Simulation summary

orthorhombic W$_{4}$IrPt$_{3}$ (No. 42) (+1.6% uniaxial strain along [010]) was studied in DFT-r2SCAN, where its mean density of states in a window of roughly ±0.2 eV centred on E$_{F}$ equals 0.522 states/eV per atom, its strain-induced change in total energy equals 6.672 meV/atom and its uniaxial normal stress (compression negative) equals 8.666 GPa.
Within HSE06+D3, monoclinic C$_{10}$H$_{10}$O$_{2}$S$_{2}$ (No. 15) is found to have a unit-cell parameter a of 22.39 Å, a unit-cell parameter b of 5.290 Å, a c-axis lattice parameter of 9.118 Å, a crystal density of 1.486 g/cm3, an average nearest-neighbor distance ⟨d$_{NN}$⟩ of 1.180 Å and a β (conventional cell) of 110.4 degrees. In the lab, C10H10O2S2 (C2/c) shows a = 22.175, b = 5.392, c = 9.083 Å (single crystal, 153 K, single-crystal X-ray diffraction, on the paper's own axes).
orthorhombic ordered In$_{0.6}$Al$_{0.4}$Sb$_{0.8}$As$_{0.2}$ (No. 44) was studied in B3PW91, where its computed lowest direct band-gap energy E$_{dir}$ equals 1.091 eV.
Within DFT-PBEsol, rhombohedral CdSiO$_{3}$ (No. 148) is found to have a crystal density of 6.010 g/cm3, an average nearest-neighbor distance ⟨d$_{NN}$⟩ of 1.872 Å, a unit-cell parameter a of 4.893 Å, a c-axis lattice parameter of 15.07 Å and an average of the 3 shortest interatomic distances from the Cd site of 2.178 Å. Experimentally, CdSiO3 (phase not stated) has a density of 4.928 g/cm³.
Within HSE06+D3, rhombohedral SiCl$_{3}$ (No. 148) (-1.6% biaxial strain in the (0001) plane) is found to have a lattice strain Δd/d$_{0}$ of the (0001) planes of 0.274 %.
tetragonal Ti$_{2}$FeIr$_{2}$PdTl$_{2}$ (No. 115) was studied in PET-OMat-S (machine-learned potential) (remark: without LO-TO splitting), where its highest-frequency Γ mode without LO–TO splitting equals 241 cm-1.
MgY2Ag (P21/m) was studied in DFT-r2SCAN, where its crystal density equals 4.932 g/cm3 and its average nearest-neighbor distance ⟨d$_{NN}$⟩ equals 3.061 Å.
trigonal Mg$_{5}$HgSe$_{3}$Te$_{3}$ (No. 156) was studied in SevenNet-l3i5 (machine-learned potential), where its mean atomic volume equals 31.2 Å³ per atom.
Within PET-OMat-S (machine-learned potential), Cu3AsS3Se (Amm2) is found to have a bulk modulus K of 70 GPa.
Within rMS-RPBEl, cubic Hf$_{3}$N$_{4}$ (+3% biaxial strain in the (110) plane, other dimensions held) is found to have a strain-induced change in total energy of 23.24 meV/atom and a direction-averaged in-plane stress σ$_{ip}$ (positive for tension) of 10.12 GPa.
cubic Au$_{2}$Sn (No. 225) was studied in AM05, where its mean density of states in a window of roughly ±0.2 eV centred on E$_{F}$ equals 0.363 states/eV per atom and its average v$_{F}$ equals 11.93 10⁵ m/s.
rhombohedral CuInSn$_{6}$ (No. 148) (-2.4% uniaxial strain along [1-100]) was studied in BEEF-vdW (remark: doubtful), where its mean density of states in a window of roughly ±0.2 eV centred on E$_{F}$ equals 0.414 states/eV per atom.